monoclinic Bi$_2$Se$_5$ (C2/m) | LDA | density of states within about 0.2 eV of the Fermi energy 0.083 states/eV per atom
La3Zn2Si (P4/mmm) | HSE03 | density of states within about 0.2 eV of the Fermi energy 0.935 states/eV per atom
tetragonal Pt$_2$LaGe$_2$ (I4/mmm), lattice parameters set to LaFe$_2$Ge$_2$ values | r²SCAN | density of states within about 0.2 eV of the Fermi energy 0.684 states/eV per atom
Pb4GeSn3 (Cm) | GGA-PBEsol | density of states within about 0.2 eV of the Fermi energy 0.198 states/eV per atom
Y2AgO2 (I4/mmm) | r²SCAN | density of states within about 0.2 eV of the Fermi energy 0.178 states/eV per atom
tetragonal InMoHf$_2$ (P4/mmm), under 4 GPa | SCAN | density of states within about 0.2 eV of the Fermi energy 0.489 states/eV per atom | average band velocity magnitude at E$_F$ 4.593 10⁵ m/s
Co4N (Pm-3m) | r²SCAN+SOC | density of states within about 0.2 eV of the Fermi energy 0.994 states/eV per atom | maximum site-projected spin moment 2.083 Bohr magnetons | maximum absolute site-resolved orbital moment m$_{orb}$ 0.078 Bohr magnetons; vs expt.: Co4N (Pm-3m): ordered moment 1.75 μB (film, for Co, 17 K, polarised neutron reflectivity at 0.5 T)
Au2CuSn (R3m) | r²SCAN | density of states within about 0.2 eV of the Fermi energy 0.322 states/eV per atom | average band velocity magnitude at E$_F$ 10.47 10⁵ m/s